Simulation summary

rhombohedral SrBi3Fe3TiO12 (space group R3) / HSE06 / computed band-gap energy 2.99 eV
cubic krypton (space group Fm-3m) / LDA / computed band-gap energy 6.84 eV [observed: Kr (solid, Fm-3m): band gap = 11.7 eV]
monoclinic ordered Hf0.8Zr0.2S1.6Te0.4 (space group C2/m), at 0.5 GPa / SCAN+rVV10 / density of states within about 0.4 eV of the Fermi energy 0.158 states/eV per atom
orthorhombic SbInO3 (space group Pnma), [010]–[001] shear strain: +2.4% / evGW0@r2SCAN / computed band-gap energy 3.10 eV
rhombohedral NiCo2HfO6 (space group R3) / PBEsol+U (remark: doubtful: the run may have ended in a false, metastable or unconverged electronic or spin state) / largest local magnetic moment (spin contribution) 2.471 μB
Fe2Pt3Ni2 (space group Cm), -1% biaxial strain in the (010) plane / PBEsol+DMFT / largest lasting magnetic moment of any d shell in the paramagnetic regime 2.599 μB / max. instantaneous d moment 2.811 μB
tetragonal Sc2CrIr9 (space group P4/mmm) / vdW-DF2 / magnetization M 0.02 μB per atom
monoclinic indium sulphide (space group Cc), uniaxial [010] strain of -3% / HSE06 / computed band-gap energy 2.73 eV [observed: unstrained In2S3 (I41/amd): band gap = 2.12 eV (powder, optical characterisation)]
cubic UGe3 (space group Pm-3m) / PBEsol / a-axis lattice constant 4.140 Å / density ρ 10.67 g/cc / average nearest-neighbor distance ⟨dNN⟩ 2.928 Å [observed: a = 4.206 Å, density = 10.245 g/cm³ (Cu3Au type, X-ray)]
monoclinic C20H14S2 (space group P21/c), at 4 GPa / DD-RSH-CAM / computed band-gap energy 1.97 eV
monoclinic Rh6PtCu (space group C2/m) / HSE06 / enthalpy of formation 0.01 eV per atom
triclinic C28H14S2 (space group P-1) / vdW-DF3-opt1 (remark: doubtful: it includes the strain energy of another functional's geometry) / enthalpy of formation 0.04 eV per atom
C6N6O3 (space group P21), at 2 GPa / r2SCAN+D3(BJ) (remark: doubtful) / reciprocal of the direction-averaged inverse hole effective mass 3.598 mₑ
hexagonal Zr4C2PSe (space group P-6m2) / PBEsol / density of states within about 0.2 eV of the Fermi energy 0.376 states/eV per atom / G_VRH 119.7 GPa / Hill-averaged Young's modulus 292.4 GPa / c11 301.1 GPa / c12 93.41 GPa / c13 114.3 GPa
K4CdCl6 (space group R-3c), +3% biaxial strain in the (0001) plane / OFR2 / computed minimum direct band gap 4.220 eV
Sr2AlNbO6 (space group Fm-3m), +3% biaxial strain in the (001) plane, other dimensions held / HSE06+BSE / binding energy of the first direct exciton 0.721 eV / n at 589 nm including e–h interaction 2.189
orthorhombic Au7Cu2In2 (space group Immm), under biaxial strain of +3% in the (001) plane, other dimensions fixed / PBEsol / density of states within about 0.4 eV of the Fermi energy 0.328 states/eV per atom / strain energy per atom 24.67 meV/atom / average in-plane stress (tensile positive) 7.141 GPa
hexagonal CaAgGe (space group P63/mmc) / PET-OMat-S (machine-learned potential) / cell volume per atom 22.2 Å3/atom
Cd6SSe2Te3 (space group Pm) / LDA (remark: doubtful: the gap is so narrow that the bands may be inverted) / effective mass of electrons 0.04 mₑ
rhombohedral sodium trifluorozincate (space group R3c) / PBEsol (remark: doubtful) / reciprocal of the direction-averaged inverse hole effective mass 1.557 mₑ
hexagonal HfPo (space group P63/mmc) / HSE06 / density of states within about 0.2 eV of the Fermi energy 0.242 states/eV per atom
lonsdaleite (carbon) (space group P63/mmc) / GW (G₀W₀@PBE) / computed band-gap energy 4.67 eV [observed: C (phase not stated): band gap = 5.3 eV]
FeAu (space group R-3m) / LDA (remark: doubtful) / ⟨vF⟩ 3.721 10⁵ m/s
monoclinic Na2HfCl4Br2 (space group C2/m) / HSE06 (remark: doubtful) / effective mass of electrons 2.30 mₑ